Computed values

With DFT (PBEsol), we obtain for tetragonal AlCd2Cu5 (I4/mmm, No. 139) an elastic constant C33 of 148.2 GPa, an elastic constant C44 of 83.81 GPa, a Poisson's ratio (Hill average) of 0.342, a longitudinal speed of sound in a polycrystal of 4.613 km/s, a transverse speed of sound in a polycrystal of 2.259 km/s and an elastic Debye temperature of 315.9 K. Calculations on C7H6N4S (P-1) (at 1.5 GPa) with DD-RSH-CAM yield a calculated band gap of 4.00 eV. Calculations on trigonal Rb2SnPbAsBi (P3m1, No. 156) (ordering with P3m1 symmetry, 50% of pairs unlike) with DFT (r2SCAN) yield an energy relative to the P3m1 order with 0% unlike pairs of 4.018 meV/atom. Calculations on trigonal VTiS2Se2 (P-3m1, No. 164) with DFT (LDA) yield a net magnetic moment of 0.00 μB per atom. Calculations on trigonal iron thiogallate (FM spin arrangement) with DFT (LDA) yield a net magnetic moment of 0.53 μB per atom. With HSE06+D3(BJ), we obtain for C8H8I4 (P21/c) (+2% uniaxial strain along [010]) a mean electron effective mass of 1.70 electron masses. Calculations on monoclinic CrLi2Br4 (C2/m, No. 12) (+0.8% equibiaxial strain in (010)) with hybrid DFT (HSE06) yield a net magnetic moment of 0.00 μB per atom. With LDA+U, we obtain for trigonal MnSe (manganese monoselenide) (P-3m1, No. 164) (+2% equibiaxial strain in (0001)) a calculated smallest direct gap of 1.752 eV. When MnSe (F-43m) is measured, the band gap is 3.4 eV (film). With DFT (r2SCAN), we obtain for tetragonal Pb3Hg2S4Se (I-4m2, No. 119) a hole mass (harmonic mean over directions) of 0.660 m_e. Calculations on trigonal Hg4Pb2SSe5 (P3m1, No. 156) with hybrid DFT (HSE06) yield a formation energy of -0.31 eV per atom. With DFT (PBEsol), we obtain for MnNi15 (Pm-3m) a net magnetic moment of 0.60 μB per atom. Calculations on orthorhombic PtRuV2 (Cmmm, No. 65) with RPA@r2SCAN yield a formation energy of -0.45 eV per atom. With SOGGA, we obtain for trirutile lithium hexafluorotitanate (at 6 gigapascals) a mean electronic relative permittivity of 2.599, a long-wavelength refractive index (mean over directions) of 1.612 and a birefringence (extraordinary less ordinary index) of 0.026. With PET-OMat-S (machine-learned potential), we obtain for triclinic W2CaBa3O6F8 (P1, No. 1) a volume of 15.9 Å³ per atom. With GAM, we obtain for Au2AgZn (P4/mmm) a volume of 17.9 Å³ per atom. Calculations on trigonal GeC (germanium carbide) (P3m1, No. 156) with GW (G₀W₀@PBE) yield a calculated smallest direct gap of 4.128 eV. Calculations on monoclinic C2H4Sb4 (Cc, No. 9) with GW (G₀W₀@r2SCAN) yield a calculated band gap of 1.82 eV. Calculations on hexagonal Co3PtGe2 (P-6m2, No. 187) with N12 yield a formation energy of -0.27 eV per atom. Calculations on monoclinic NbTaPtTe6 (Cm, No. 8) (-1.5% equibiaxial strain in (001)) with HSE12s yield a density of states within about 0.2 eV of the Fermi level of 0.199 states/eV per atom. With hybrid DFT (HSE06), we obtain for hexagonal Li2Ba2AsBi (P-6m2, No. 187) a lattice constant a of 4.803 Å, a lattice constant c of 9.047 Å, a density of 5.259 g/cm³ and a mean distance to the nearest neighbour of 3.018 Å. With rVV10, we obtain for C5H10N2O5 (C2/c) (at 0.5 GPa) a volume of 8.4 Å³ per atom. As measured, C5H10N2O5 (C2/c) at ambient pressure has a volume of 8.90 Å³/atom (150 K, diffraction). Calculations on MoAsP (Pca21) (-1% biaxial strain in the (001) plane) with DFT (r2SCAN) yield a lattice constant a of 11.35 Å, a lattice constant b of 6.416 Å, a lattice constant c of 5.180 Å, a density of 7.110 g/cm³, a mean distance to the nearest neighbour of 2.341 Å and a shortest distance from P to its first shell of neighbours of 2.190 Å. With DFT (PBEsol), we obtain for triclinic Fe2CrS4 (P-1, No. 2) (remark: doubtful) a density of states within about 0.4 eV of the Fermi level of 0.823 states/eV per atom and a largest spin moment on one atom of 0.853 μB. With MACE-MPA-0 (machine-learned potential), we obtain for Cd3Al2O6 (R3m) a volume of 12.9 Å³ per atom.